Measurements on undoped YTaO4 (C2/c) find a band gap of 5.0 eV (transmittance). With DFT-HSE06, we obtain for the Br(O) defect (3-fold site) in M-YTaO4 [C2/c] (1 out of 16) a theoretical widest band gap in the vicinity of the Fermi level of 3.254 eV, a theoretical E_LUMO − E_HOMO of 1.383 eV and a net spin magnetisation per cell of 1 Bohr magnetons.
Experiment gives Ca2SnO4 (Pbam) a band gap of 5.05 eV. With CAM-B3LYP, we obtain for Ca2SnO4 [Pbam] a theoretical widest band gap in the vicinity of the Fermi level of 7.559 eV and a theoretical E_LUMO − E_HOMO of 7.559 eV.
Calculations on the Sb(Ge) defect (site 1 of 2) in ordered Zr0.5Ti0.5GeO4 [Cmm2] (1 out of 4) with DFT-HSE06 yield a theoretical widest band gap in the vicinity of the Fermi level of 2.190 eV, a theoretical E_LUMO − E_HOMO of 1.539 eV, a net spin magnetisation per cell of 1 Bohr magnetons and a maximum site-projected spin moment of 0.718 Bohr magnetons.
Calculations on RbK2H2F [I4/mmm] with DFT-HSE06 yield a theoretical widest band gap in the vicinity of the Fermi level of 4.892 eV and a theoretical E_LUMO − E_HOMO of 4.892 eV.
Calculations on a neutral Se interstitial in MgIn2Se4 [Fd-3m] (28-atom cell) with DFT-HSE06 yield a theoretical widest band gap in the vicinity of the Fermi level of 1.023 eV and a theoretical E_LUMO − E_HOMO of 1.023 eV.
With DFT-HSE06, we obtain for the Ti(Sb) defect (site 1 of 2) in GeSb2Te4 [R3m] (1 out of 8) a theoretical widest band gap in the vicinity of the Fermi level of 0.281 eV, a theoretical E_LUMO − E_HOMO of 0.281 eV, a net spin magnetisation per cell of 1 Bohr magnetons and a maximum site-projected spin moment of 0.983 Bohr magnetons.
With DFT (LDA), we obtain for the Cu(Be) defect in BaBePH [P3m1] (1 out of 9) a theoretical widest band gap in the vicinity of the Fermi level of 1.139 eV and a theoretical E_LUMO − E_HOMO of 0.000 eV.
With B3LYP, we obtain for the V(Si) (q = 0) defect in Rb2SiAs2 [Ibam] (30-site supercell) a theoretical widest band gap in the vicinity of the Fermi level of 1.367 eV and a theoretical E_LUMO − E_HOMO of 1.367 eV.
Calculations on the Ge(Sb) defect (site 2 of 4) in ordered In0.8Al0.2As0.2Sb0.8 [Imm2] (1 out of 12) with DFT-HSE06 yield a theoretical widest band gap in the vicinity of the Fermi level of 0.379 eV and a theoretical E_LUMO − E_HOMO of 0.000 eV.
Calculations on Ag substituting for Hg (site 1 of 2) in BeHg3S4 [I-42m] (1 in 24) with DFT-HSE06 (remark: doubtful: the k-mesh, or the interpolation on it, may be too coarse) yield a theoretical widest band gap in the vicinity of the Fermi level of 1.056 eV.
Calculations on the Mg(La) (q = 0) defect in double perovskite MgLa2GeO6 (30-site supercell) with DFT-HSE06 yield a theoretical widest band gap in the vicinity of the Fermi level of 5.617 eV, a theoretical E_LUMO − E_HOMO of 0.000 eV, a net spin magnetisation per cell of 1 Bohr magnetons and a maximum site-projected spin moment of 0.162 Bohr magnetons.
As measured, undoped Mg2SiO4 (forsterite, Pnma) has an optical gap of 7.5 eV (single crystal, onset of absorption, possibly excitonic, band gap may be higher, optical transmission). With LDA+U, we obtain for the Zn(Si) defect in Mg2SiO4 [Fd-3m] (1 out of 8) a theoretical widest band gap in the vicinity of the Fermi level of 4.868 eV and a theoretical E_LUMO − E_HOMO of 0.000 eV.
Measurements on undoped Gd2O3 (bixbyite, Ia-3) find a band gap of 5.3 eV. With DFT-PBEsol, we obtain for the Hf(Gd) defect (site 1 of 2) in bixbyite Gd2O3 (1 out of 16) a theoretical widest band gap in the vicinity of the Fermi level of 2.736 eV and a theoretical E_LUMO − E_HOMO of 0.000 eV.
In the lab, undoped La2MnNiO6 (P21/c) shows a band gap of 1.4 eV. With DFT-r2SCAN, we obtain for Co substituting for Ni in rhombohedral La2MnNiO6 [R-3] (1 in 4) (remark: doubtful: the run may have ended in a false, metastable or unconverged electronic or spin state) a theoretical widest band gap in the vicinity of the Fermi level of 0.577 eV and a theoretical E_LUMO − E_HOMO of 0.000 eV.
Calculations on the Vac(Se) (q = 0) defect in Ag3VSe4 [P-43m] (32-site supercell) with r2SCAN+D3(BJ) yield a theoretical widest band gap in the vicinity of the Fermi level of 0.820 eV and a theoretical E_LUMO − E_HOMO of 0.820 eV.
With HSEsol, we obtain for Al substituting for Be in BeZn3Te4 [P3m1] (1 in 4) a theoretical widest band gap in the vicinity of the Fermi level of 1.333 eV and a theoretical E_LUMO − E_HOMO of 0.000 eV.